According to DFT (LDA), ordered Zn$_{0.25}$Cd$_{0.75}$Te (space group P$\bar{4}$3m) (uniaxial strain ε = -2.4% along [110]) has a cell volume per atom of 31.2 Å³ per atom.
According to Stillinger-Weber (force field), CdZn$_3$S$_2$Te$_2$ (space group P$\bar{4}$m2) has a cell volume per atom of 25.1 Å³ per atom.
According to DFT (r2SCAN), ordered Ga$_{0.5}$Al$_{0.5}$N (space group Pmn2$_1$) has a cell volume per atom of 10.9 Å³ per atom.
At the DFT-PBE level, Pd (space group Im$\bar{3}$m) shows a cell volume per atom of 15.4 Å³ per atom. In experiments on Pd (Fm-3m), the volume is 14.71 Å³/atom (diffraction).